hcp Y (-1.5% [11-20] uniaxial strain) was studied in r2SCAN meta-GGA, where its lattice constant a equals 3.685 Å, its lattice constant c equals 5.719 Å, its density equals 4.436 g/cm³, its mean distance to the nearest neighbour equals 3.552 Å, its shortest distance from Y to its first shell of neighbours equals 3.552 Å and its longest distance from Y to its first shell of neighbours equals 3.685 Å. When unstrained Y (P63/mmc) is measured, a = 3.647 Å. When unstrained Y (hcp, P63/mmc) is measured, the density is 4.47 g/cm³ (293 K). Within PBE+U, rhombohedral FeNi5O8 in R-3m is found to have a lattice constant a of 5.876 Å and a lattice constant c of 14.62 Å. monoclinic ordered In0.125Ga0.625Al0.25As in Cm was studied in DFT (PBEsol), where its electron effective mass equals 0.04 electron masses. Within DFT (PBE), monoclinic TiSi2O6 in C2 is found to have a density of 2.413 g/cm³, a mean distance to the nearest neighbour of 1.661 Å, a lattice constant a of 9.493 Å, a lattice constant b of 5.037 Å, a lattice constant c of 5.759 Å and a β of the conventional cell of 91.29 °.